WNbO4 (Cmmm)
functional: CHGNet 0.3.0 (machine-learned potential)
remark: doubtful: it relaxed to a cell whose proportions differ from the given one's by over 8%
arithmetic mean of the Voigt and Reuss shear moduli: 38.88 GPa
E_Hill: 108.0 GPa
Voigt-Reuss-Hill Poisson ratio ν_VRH: 0.389
longitudinal sound speed in the polycrystalline material: 5.338 km/s
transverse wave speed c_T in a polycrystalline solid: 2.277 km/s
elastic-constant Debye temperature T_D: 329.5 K

rutile-type ruthenium(IV) oxide
functional: DFT-PBE
bulk modulus K: 256 GPa
experiment: bulk modulus 270 GPa (rutile, K' assumed 4)

In3V5O14 (P31m)
functional: PBE+U
formation energy from the elements: -2.1 eV atom⁻¹

Al2In2BiAs2Sb (Pmm2)
functional: PET-OMAD-S (machine-learned potential)
remark: without LO-TO splitting
highest optical phonon frequency at Γ: 315 1/cm

rocksalt sodium bromide (Fm-3m), (111) biaxial strain, ε = +1.5%
functional: DFT-PBE
energy difference ΔE with respect to the unstrained lattice: 0.926 meV/atom
average in-plane stress (σ_xx + σ_yy)/2 (tensile > 0): 0.502 GPa

cadmium(II) fluoride (CdF2) (Fm-3m), in the HgF2 lattice
functional: DFT-PBE
remark: without LO-TO splitting
highest optical phonon frequency at Γ: 242 1/cm
experiment: unstrained CdF2 (Fm-3m): highest zone-centre phonon 315 cm⁻¹ (300 K, Raman scattering)

Ba2OS (R-3m), (0001) biaxial strain, ε = +2%
functional: HSE06@PBE
theoretical band gap E_g: 3.2 eV

NaLaRu2O6 (Amm2)
functional: DFT-PBE
cell length a: 7.405 Å
length of lattice vector b: 3.231 Å
c-axis length: 9.992 Å
ρ_calc: 6.390 g/cm3
average nearest-neighbor distance: 2.086 Å
minimum distance from O to its nearest neighbors: 1.870 Å

FeCrB7C (Pm)
functional: MACE-MPA-0 (machine-learned potential)
lowest Γ-point phonon frequency excluding acoustic modes (imaginary reported as negative): 193.2 1/cm

BaCa2PAs (P4mm)
functional: DFT-PBE
atomic volume: 37 Å3/atom

SnTi2O6 (C222)
functional: DFT (LDA)
remark: doubtful: it includes the strain energy of another functional's geometry
formation energy from the elements: -2.6 eV atom⁻¹

PdNiSi2 (P21/m)
functional: DFT-PBE
formation energy from the elements: -0.5 eV atom⁻¹

ordered GaTe0.75Se0.25 (P3m1), +3% [0001] uniaxial strain, lateral dimensions fixed
functional: DFT (r2SCAN)
effective mass of electrons: 0.17 mₑ

Ga2S2Te (I41md), at 4 GPa
functional: DFT-PBEsol
atomic volume: 23 Å3/atom

ordered Ge0.125Si0.875 (P-43m)
functional: Tersoff (force field)
atomic volume: 20 Å3/atom

WRe3O12 (Pmm2), +1.6% strain applied along the [100] axis
functional: rVV10
cell length a: 3.835 Å
length of lattice vector b: 3.794 Å
c-axis length: 13.87 Å
ρ_calc: 7.687 g/cm3
average nearest-neighbor distance: 1.826 Å
minimum distance from W to its nearest neighbors: 1.713 Å

Ni4HfZrSi4 (Cmmm), +1% uniaxial strain along [010], other dimensions held
functional: DFT-PBEsol
electronic DOS in a window of about ±0.2 eV centered on the Fermi energy: 0.553 states/eV per atom
energy difference ΔE with respect to the unstrained lattice: 1.179 meV/atom
stress along the uniaxial loading direction (positive for tension): 2.904 GPa

Fe5Pd4Pt (P4/mmm)
functional: EAM (force field)
lowest Γ-point phonon frequency excluding acoustic modes (imaginary reported as negative): 46.20 1/cm

ordered W0.5Mo0.5SeTe (P21/m), (001) biaxial strain, ε = -0.8%
functional: PBE+D3(BJ)
electronic DOS in a window of about ±0.4 eV centered on the Fermi energy: 0.305 states/eV per atom
energy difference ΔE with respect to the unstrained lattice: 1.584 meV/atom
average in-plane stress (σ_xx + σ_yy)/2 (tensile > 0): -1.383 GPa

ZrTa8AlC6 (P-6m2), +1.6% biaxial strain in the (0001) plane, other dimensions held
functional: SevenNet-l3i5 (machine-learned potential)
energy difference ΔE with respect to the unstrained lattice: 9.787 meV/atom
average in-plane stress (σ_xx + σ_yy)/2 (tensile > 0): 7.046 GPa

ordered In0.5Al1.5NP (Pm), in the GaAl3N2P2 lattice
functional: DFT-PBE
average nearest-neighbor distance: 2.040 Å
average In-site bond length (2 nearest neighbors): 2.158 Å

Hf2ZrS4Se2, sheet
functional: HSE06@PBE
E_vac − E_CBM: 4.7 eV

Li3PS2Se2 (Fmm2)
functional: rSCAN
theoretical band gap E_g: 2.1 eV

NaAs (P212121), under 1 GPa pressure
functional: DFT-PBEsol
cell length a: 5.851 Å
ρ_calc: 3.534 g/cm3
average nearest-neighbor distance: 2.675 Å
minimum distance from Na to its nearest neighbors: 2.885 Å
longest center-to-vertex distance in the Na coordination polyhedron: 3.256 Å
relative volume variation: -3.621 %

ordered Cd0.5Zn0.5Te (P-4m2), +0.8% strain applied along the [001] axis
functional: DFT-PBE
average strain perpendicular to the loading direction: -0.296 %

MgTaNbO6 (P-421m)
functional: DFT-PBEsol
effective mass of electrons: 1.98 mₑ

Sr2ZrSnO6 (P4/m), (001) biaxial strain, ε = +1%
functional: MACE-MPA-0+D3(BJ) (machine-learned potential)
energy difference ΔE with respect to the unstrained lattice: 2.328 meV/atom
average in-plane stress (σ_xx + σ_yy)/2 (tensile > 0): 2.656 GPa

ZrTa2Si2Ge (Cmmm), under 15 GPa pressure
functional: DFT (r2SCAN)
theoretical band gap E_g: 0.0 eV

CeAl4 (I4/mmm)
functional: DFT-PBEsol
atomic volume: 20 Å3/atom

LiBiBr4, sheet, -0.5% biaxial strain in its plane
functional: hybrid DFT (HSE06)
E_vac − E_CBM: 4.2 eV

TaNbC2 (R-3m), -0.75% uniaxial strain along [1-100]
functional: DFT-PBEsol
cell length a: 3.126 Å
c-axis length: 15.45 Å
ρ_calc: 11.30 g/cm3
average nearest-neighbor distance: 2.212 Å
minimum distance from Nb to its nearest neighbors: 2.225 Å
longest center-to-vertex distance in the Nb coordination polyhedron: 2.232 Å

α-copper indium diselenide, +1.5% shear deformation between [100] and [001]
functional: PET-OMat-S (machine-learned potential)
energy difference ΔE with respect to the unstrained lattice: 0.520 meV/atom
σ_shear: 0.439 GPa